Calculated properties

With r2SCAN, we obtain for Sc3AsSe (P2_1/m) an a of 7.590 Å, a lattice constant b of 3.741 Å, a unit-cell parameter c of 7.705 Å, a calculated density of 4.399 g/cm³, a mean NN distance of 2.693 Å and a cell angle beta (conventional cell) of 94.90 degrees.
With SevenNet-l3i5 (machine-learned potential), we obtain for Al13Ge2P10Sb5 (P1) (middle pair) a pair interaction energy E_int (negative values indicate attraction) of 0.008 eV.
With HSE06, we obtain for V9Mo2 (C2/m) a formation energy of -0.07 eV atom⁻¹.
Calculations on an ordered K2Mg0.5Cd0.5Sn(11-20) slab (P-6m2) (7.8 Å film) with r2SCAN+rVV10 yield an ionization energy of 2.65 eV.
Calculations on a Sc2Te3(001) slab (Fddd) (12.2 Å film) with r2SCAN yield an ionization energy of 5.20 eV.
Calculations on an In3AlN3P(010) slab (Cm) (10.7 Å film) with r2SCAN yield an ionization energy of 4.71 eV.
With HSE12, we obtain for cobalt on the titanium site in TiO2-II (Pbcn) (12.5% Co) (remark: doubtful) a calculated widest band gap in the vicinity of the Fermi level of 1.955 eV. In the lab, TiO2 (Pbcn) shows an optical gap of 3.18 eV (nanostructure, roughly, taken as an indirect gap, at an unstated temperature, by EELS and diffuse reflectance, on a nanocrystalline powder).
With TASK, we obtain for a two-dimensional crystal of AuInTe2 (Pccm) (4 layers) an ionization energy of 5.60 eV.
With r2SCAN, we obtain for a neutral Sb vacancy (site 2 of 2) in In3NPSb (Cm) (36-atom cell) a mean radial shift ⟨Δr⟩ of the defect's first neighbours (negative if inward) of -0.402 Å and a largest atomic shift in the host crystal of 0.908 Å.
With r2SCAN+SOC, we obtain for a Sr2Pd(001) slab (Pnma) (14.5 Å film) (remark: doubtful: it includes the strain energy of another functional's geometry) a γ_surf of 0.41 J/m².
With v2-sregTM, we obtain for carbon on the nitrogen site in ThNAt (P4/nmm) (1 in 8) a calculated widest band gap in the vicinity of the Fermi level of 2.162 eV and a calculated gap between the highest occupied and lowest unoccupied levels of 0.092 eV.
With MACE-MPA-0 (machine-learned potential), we obtain for Cu2GeTe3 (Cmc2_1) a Debye temperature from elastic wave velocities of 183.5 K.
Calculations on a (100)-cut slab of Ca2Cu2Ga (about 8 Å thick, with Cd for the outermost Ca) with HSE06 yield a density of states N(E) averaged over approximately EF ± 0.2 eV of 0.452 states/eV per atom.
Calculations on tellurium on the antimony site in Ga3PAsSb (P2_1) (1 in 8) with r2SCAN+D3(BJ) (remark: doubtful) yield a substitution energy of 0.40 eV.
Calculations on KGaPo2 (I4/mcm) with HSE12 yield a calculated smallest direct gap of 1.460 eV.
Calculations on the (110) surface of CsCl-type LaAg (Pm-3m) (15.9 Å film) with WC (remark: doubtful: it includes the strain energy of another functional's geometry) yield a γ_surf of 0.84 J/m².
With r2SCAN+D4, we obtain for a neutral potassium interstitial in ordered Rb0.8K0.2H (R-3m) (40-atom cell, from the pure elements) an E_form of 2.45 eV.
Calculations on a neutral aluminum interstitial in Ga3Al4P7 (R3) (28-atom cell) with HSE06 yield a calculated widest band gap in the vicinity of the Fermi level of 1.255 eV and a calculated gap between the highest occupied and lowest unoccupied levels of 0.000 eV.
With r2SCAN, we obtain for Zr4Nb4BiSb3 (Amm2) an average bond length from Bi to its 9 closest atoms of 2.966 Å.
Calculations on Ta3Au (P4/mmm) with PBEsol yield a density of states N(E) averaged over approximately EF ± 0.4 eV of 0.877 states/eV per atom.
Calculations on a ZnAl2Se4(101) slab (I-42m) (4.9 Å film) with LDA yield a CBM depth below vacuum of 5.20 eV.
Calculations on Mg4Al3GaTe4Se6 (Cm) with rev-vdW-DF2 yield a calculated density of 4.405 g/cm³, a mean NN distance of 2.610 Å, an a of 34.05 Å, a lattice constant b of 4.023 Å, a unit-cell parameter c of 6.925 Å and a cell angle beta (conventional cell) of 101.7 degrees.
With LDA, we obtain for titanium on the vanadium site in VIr3 (Pm-3m) (1 in 8) a density of states N(E) averaged over approximately EF ± 0.4 eV of 0.628 states/eV per atom.
With PBEsol, we obtain for CsPb2Cl5 (Immm) a mean atomic volume of 30.2 Å³/atom. As measured, CsPb2Cl5 (I4/mcm) has a volume of 30.19 Å³/atom (223 K, diffraction).